Computed values

LaAg$_{4}$F$_{12}$ (Im$\bar{3}$, cubic) was studied in r2SCAN (remark: the magnetic order is undecided), where its net magnetic moment μ equals 0.00 μB per atom.
AlN (Fm$\bar{3}$m, cubic) was studied in PBE, where its enthalpy of formation equals -1.20 eV/atom. In experiments on AlN (P63mc), the formation enthalpy is -318 kJ/mol (298 K, Kubaschewski thermochemical tables).
Within r2SCAN, Ti$_{2}$ReIr (Fm$\bar{3}$m, cubic) is found to have a ρ of 13.30 g/cm^3, an E$_{hull}$ (compound itself excluded from the hull) of -98 meV per atom, an atomisation energy per atom of 6.85 eV/atom and a D(E$_{F}$) of 0.18 per eV per atom.
LaIr$_{3}$B$_{2}$ (P6/mmm, hexagonal) was studied in PBEsol, where its calculated bandgap equals 0.00 eV. Experiment gives it a band gap of 0 eV (a metal, no gap).
Within r2SCAN, NaYIn2F6 (Fm-3m) is found to have an enthalpy of formation of -3.00 eV/atom.
MgVO$_{3}$ (R$\bar{3}$, rhombohedral) (double counting: following, kelvin: 600) was studied in PBEsol+DMFT at 600 K, paramagnetic, where its charge gap of the paramagnetic DMFT solution equals 0.0 eV, its max. long-lived local moment m$_{z}$ (DMFT, PM phase) equals 1.0 μ_B and its largest single-axis instantaneous local moment from dynamical mean-field theory equals 1.53 μ_B.
Cu2Sb-type Mn$_{2}$Sb was studied in r2SCAN+rVV10, where its enthalpy of formation equals -0.18 eV/atom. Measurements on Mn2Sb (P4/nmm) find a formation enthalpy of -7.8 kcal/mol (298 K).
Within r2SCAN, Rb$_{2}$GeBr$_{4}$ (I4/mmm, tetragonal) is found to have a V/N of 36.8 Å3/atom.
Hf3Ni3Sb2As2 (I213) was studied in HSE06, where its calculated E$_{g}$ (direct) equals 1.05 eV.
TlInSi$_{2}$Se$_{6}$ (I4/mcm, tetragonal) was studied in r2SCAN+rVV10, where its V/N equals 29.4 Å3/atom.
YCo3Zn2 (P6/mmm) (double counting: fixed, kelvin: 600) was studied in PBEsol+DMFT at 600 K with a fixed double counting, paramagnetic, where its charge gap of the paramagnetic DMFT solution equals 0.0 eV, its m*/m$_{band}$ (DMFT) equals 2.2, its Sommerfeld constant per formula unit calculated within DMFT equals 65.1 mJ/(mol K²), its max. long-lived local moment m$_{z}$ (DMFT, PM phase) equals 0.7 μ_B and its largest single-axis instantaneous local moment from dynamical mean-field theory equals 1.51 μ_B.
NiBrCl$_{2}$ (P$\bar{1}$, triclinic) was studied in r2SCAN+rVV10, where its V/N equals 23.9 Å3/atom.
Within r2SCAN+U, RbNiZrF$_{7}$ (Amm2, orthorhombic) is found to have a V/N of 14.7 Å3/atom.
ordered YMg$_{0.5}$Zn$_{0.5}$Co$_{2}$ (Pmm2, orthorhombic) was studied in r2SCAN, where its V/N equals 17.2 Å3/atom.
Within r2SCAN+rVV10, Ba2AuAs (R-3m) (no spin) is found to have a calculated bandgap of 0.79 eV.
Cs$_{2}$SbBr$_{5}$ (I4mm, tetragonal) was studied in r2SCAN+rVV10, where its enthalpy of formation equals -1.41 eV/atom. Experimentally, Cs2SbBr5 (phase not stated) has a formation enthalpy of -264.5 kcal/mol (298 K).
NbPS$_{3}$ (R$\bar{3}$, rhombohedral) was studied in r2SCAN+rVV10, where its net magnetic moment μ equals 0.00 μB per atom.
Within HSEsol, NaBaP (P$\bar{6}$2m, hexagonal) is found to have a calculated E$_{g}$ (direct) of 1.46 eV, a ρ of 3.84 g/cm^3 and an E$_{hull}$ (compound itself excluded from the hull) of -75 meV per atom.
KRu$_{2}$Cl$_{6}$ (P$\bar{3}$1m, trigonal) was studied in r2SCAN, where its enthalpy of formation equals -1.05 eV/atom.
Cs$_{2}$AgPS$_{4}$ (P2$_{1}$/m, monoclinic) was studied in r2SCAN+rVV10, where its V/N equals 30.3 Å3/atom.
NiMnSbO$_{6}$ (P4$_{2}$nm, tetragonal) was studied in r2SCAN, where its E$_{hull}$ (compound itself excluded from the hull) equals 48 meV per atom and its D(E$_{F}$) equals 0.09 per eV per atom.
The (100) surface of NaAs (P21/c) was studied in learned potential, on a structure that it relaxed and DFT didn't, where its O adsorption energy from a machine-learned potential (geometry optimized with that potential, not DFT) equals 0.12 eV, its MLIP adsorption energy of OH at the MLIP-relaxed geometry, without DFT relaxation equals 0.42 eV and its MLIP-predicted ΔE_O* − ΔE_OH* on a structure relaxed with the MLIP only equals -0.30 eV.
Within HSE06+D3, CsLa$_{2}$Br$_{5}$ (I4/mcm, tetragonal) is found to have an enthalpy of formation of -2.02 eV/atom.
ThIrB (P2$_{1}$2$_{1}$2$_{1}$, orthorhombic) was studied in r2SCAN, where its net magnetic moment μ equals 0.00 μB per atom.
Within r2SCAN, Rb$_{2}$K$_{4}$S$_{3}$ (C2/m, monoclinic) is found to have a net magnetic moment μ of 0.00 μB per atom.
CoMn$_{5}$N$_{4}$ (P4/mmm, tetragonal) was studied in r2SCAN, where its net magnetic moment μ equals 0.20 μB per atom.
Within r2SCAN, layered LiVO$_{2}$ (R$\bar{3}$m, rhombohedral) is found to have a maximum on-site magnetic moment of 1.41 μ_B and a magnetization of 0.00 T.
TlNiCoS2 (I-4m2) was studied in r2SCAN, where its V/N equals 18.5 Å3/atom.
PrZrAs (I4/mmm, tetragonal) was studied in r2SCAN+rVV10, where its ρ equals 7.10 g/cm^3, its E$_{hull}$ (compound itself excluded from the hull) equals 45 meV per atom and its D(E$_{F}$) equals 0.65 per eV per atom.
Within r2SCAN, MnGaAsTe (P$\bar{4}$m2, tetragonal) is found to have a calculated bandgap of 0.00 eV.
CeNiGa$_{6}$ (P4/mmm, tetragonal) was studied in r2SCAN, where its V/N equals 17.7 Å3/atom.
Within r2SCAN, spinel MnFe$_{2}$O$_{4}$ is found to have a V/N of 10.8 Å3/atom. In experiments on it, the volume is 10.96 Å³/atom (diffraction).